1. LiAgTaNbO6 [R3, no. 146]: hybrid DFT (HSE06) volumetric mass density 6.951 g/cm³, avg. NN distance rNN 1.969 angstrom, lattice parameter a 5.373 angstrom, unit-cell edge length c 13.89 angstrom, mean Ta–neighbor distance (6 nearest neighbors) 2.001 angstrom, mean Nb–neighbor distance (6 nearest neighbors) 1.995 angstrom
2. Hf2W [C2/m, no. 12]: DFT (PBEsol) volumetric mass density 15.54 g/cm³, avg. NN distance rNN 2.774 angstrom, lattice parameter a 10.59 angstrom, b-axis lattice constant 3.267 angstrom, unit-cell edge length c 7.117 angstrom, lattice angle β of the conventional cell 110.1 °
3. HfPbO4 [I41md, no. 109]: DFT (r2SCAN) (remark: doubtful) volumetric mass density 9.361 g/cm³, avg. NN distance rNN 2.098 angstrom
4. In3Ga3P5Bi [Cm, no. 8]: DFT (r2SCAN) volumetric mass density 5.144 g/cm³, avg. NN distance rNN 2.447 angstrom, lattice parameter a 15.27 angstrom, b-axis lattice constant 4.100 angstrom, unit-cell edge length c 9.821 angstrom, lattice angle β of the conventional cell 105.5 °
5. Ti4Mo4C3N [I4mm, no. 107]: DFT (r2SCAN) volumetric mass density 7.039 g/cm³, avg. NN distance rNN 2.050 angstrom, lattice parameter a 4.428 angstrom, unit-cell edge length c 15.04 angstrom, average Mo-site bond length (first coordination sphere) 2.054 angstrom
6. Ba3HgN2O [P4/mmm, no. 123]: DFT (r2SCAN) volumetric mass density 6.737 g/cm³, avg. NN distance rNN 2.372 angstrom, lattice parameter a 4.122 angstrom, unit-cell edge length c 9.522 angstrom
7. LaAuGe [P-6m2, no. 187]: DFT (PBEsol) volumetric mass density 9.723 g/cm³, avg. NN distance rNN 2.794 angstrom, lattice parameter a 4.418 angstrom, unit-cell edge length c 4.127 angstrom, mean La-site bond distance (CN = 12) 3.281 angstrom
8. B11 TiAu: DFT (PBEsol) volumetric mass density 12.40 g/cm³, avg. NN distance rNN 2.701 angstrom, lattice parameter a 3.303 angstrom, unit-cell edge length c 6.009 angstrom, mean Ti-site bond distance (CN = 12) 2.901 angstrom; vs measured: a = 3.335, c = 6.028 Å
9. Ti2NbZn [Fm-3m, no. 225]: DFT (r2SCAN) volumetric mass density 6.500 g/cm³, avg. NN distance rNN 2.762 angstrom, lattice parameter a 6.379 angstrom, mean Zn-site bond distance (CN = 8) 2.762 angstrom
10. BeZnTe2 [Pmn21, no. 31]: DFT (r2SCAN) volumetric mass density 5.368 g/cm³, avg. NN distance rNN 2.493 angstrom, lattice parameter a 4.157 angstrom, b-axis lattice constant 8.341 angstrom, unit-cell edge length c 5.882 angstrom, shortest interatomic distance involving Zn 2.618 angstrom
11. Al2GeTe [I-42d]: DFT (r2SCAN) volumetric mass density 3.944 g/cm³, avg. NN distance rNN 2.524 angstrom, lattice parameter a 5.983 angstrom, unit-cell edge length c 11.96 angstrom, mean Te-site bond distance (CN = 4) 2.748 angstrom
12. MgLaAgSi2 [I-4m2, no. 119]: DFT (r2SCAN) volumetric mass density 5.323 g/cm³, avg. NN distance rNN 2.664 angstrom, lattice parameter a 4.312 angstrom, unit-cell edge length c 10.98 angstrom, mean Ag-site bond distance (CN = 4) 2.664 angstrom
13. HgBr3 [C2]: DFT (PBEsol) volumetric mass density 5.089 g/cm³, avg. NN distance rNN 2.593 angstrom, lattice parameter a 12.13 angstrom, mean Hg-site bond distance (CN = 4) 2.635 angstrom
14. NiAu2Sn2 [P-6m2, no. 187]: DFT (r2SCAN) volumetric mass density 11.96 g/cm³, avg. NN distance rNN 2.676 angstrom, lattice parameter a 4.480 angstrom, unit-cell edge length c 5.512 angstrom, mean Au-site bond distance (CN = 11) 2.901 angstrom
15. Mg4RhAu [P4/mmm, no. 123]: DFT (r2SCAN) volumetric mass density 6.207 g/cm³, avg. NN distance rNN 2.745 angstrom, lattice parameter a 3.279 angstrom, unit-cell edge length c 9.882 angstrom, mean Au-site bond distance (CN = 8) 2.790 angstrom
16. Mg2Cd3Se3S2 [Cm]: DFT (PBEsol) volumetric mass density 4.416 g/cm³, avg. NN distance rNN 2.516 angstrom, lattice parameter a 13.89 angstrom, b-axis lattice constant 4.191 angstrom, unit-cell edge length c 10.22 angstrom, lattice angle β of the conventional cell 119.8 °
17. tungsten mononitride [Pnma, no. 62]: DFT (r2SCAN) volumetric mass density 16.18 g/cm³, avg. NN distance rNN 2.172 angstrom, lattice parameter a 5.719 angstrom, b-axis lattice constant 2.846 angstrom, unit-cell edge length c 4.991 angstrom, shortest interatomic distance involving W 2.172 angstrom; vs measured: WN (hexagonal, P-6m2): density 15940 kg/m³
18. ZrNi6P4 [P-6m2, no. 187]: DFT (r2SCAN) volumetric mass density 7.210 g/cm³, avg. NN distance rNN 2.286 angstrom, lattice parameter a 6.551 angstrom, unit-cell edge length c 3.515 angstrom, mean Zr-site bond distance (CN = 12) 2.811 angstrom
19. TiMo2NbC4 [Pmm2, no. 25]: DFT (r2SCAN) volumetric mass density 7.530 g/cm³, avg. NN distance rNN 2.173 angstrom, lattice parameter a 3.096 angstrom, b-axis lattice constant 4.371 angstrom, unit-cell edge length c 6.205 angstrom, mean Mo-site bond distance (CN = 6) 2.191 angstrom
20. L21 TiPd2Sn: DFT (r2SCAN) volumetric mass density 9.532 g/cm³, avg. NN distance rNN 2.779 angstrom, lattice parameter a 6.418 angstrom, mean Ti-site bond distance (CN = 8) 2.779 angstrom; vs measured: a = 6.335 Å (cubic MnCu2Al-type full Heusler, 300 K, powder XRD)
21. Al6N3PAs2 [P31m, no. 157]: DFT (r2SCAN) volumetric mass density 3.411 g/cm³, avg. NN distance rNN 2.040 angstrom, lattice parameter a 6.082 angstrom, unit-cell edge length c 5.846 angstrom, average Al-site bond length (first coordination sphere) 2.061 angstrom
22. LaPd2Al [P63/mmc]: DFT (r2SCAN) volumetric mass density 7.546 g/cm³, avg. NN distance rNN 2.742 angstrom, lattice parameter a 4.409 angstrom, unit-cell edge length c 9.902 angstrom, mean La-site bond distance (CN = 14) 3.313 angstrom
23. Ca2PtH4 [I4/mmm, no. 139]: DFT (r2SCAN) volumetric mass density 5.458 g/cm³, avg. NN distance rNN 1.989 angstrom, lattice parameter a 3.556 angstrom, unit-cell edge length c 13.44 angstrom, mean Ca-site bond distance (CN = 8) 2.392 angstrom
24. MgScCuP2 [P3m1]: DFT (r2SCAN) volumetric mass density 3.675 g/cm³, avg. NN distance rNN 2.469 angstrom, lattice parameter a 3.904 angstrom, unit-cell edge length c 6.667 angstrom, mean Sc-site bond distance (CN = 12) 2.981 angstrom